formula & space group & system & functional & remark & result & lab value \\
\hline
monoclinic hafnia & - & under an applied pressure of 4 GPa & PET-OMAD-S (machine-learned potential) & without LO-TO splitting & maximum zone-center phonon frequency (no LO-TO splitting) 755 cm^-1 & HfO2 (P21/c) at ambient pressure: highest zone-centre phonon 773 cm⁻¹ (Raman scattering) \\
In3Al2P2Sb3 & R3m & - & DFT-HSE06 & without LO-TO splitting & maximum zone-center phonon frequency (no LO-TO splitting) 424 cm^-1 & - \\
ZrSc$_{2}$N$_{3}$ & Immm & - & DFT-HSE06 & - & ΔH$_{f}$ -2.05 eV atom⁻¹ & - \\
CsTaOBr4 & C2 & - & DFT-PBEsol & - & ΔH$_{f}$ -1.71 eV atom⁻¹ & - \\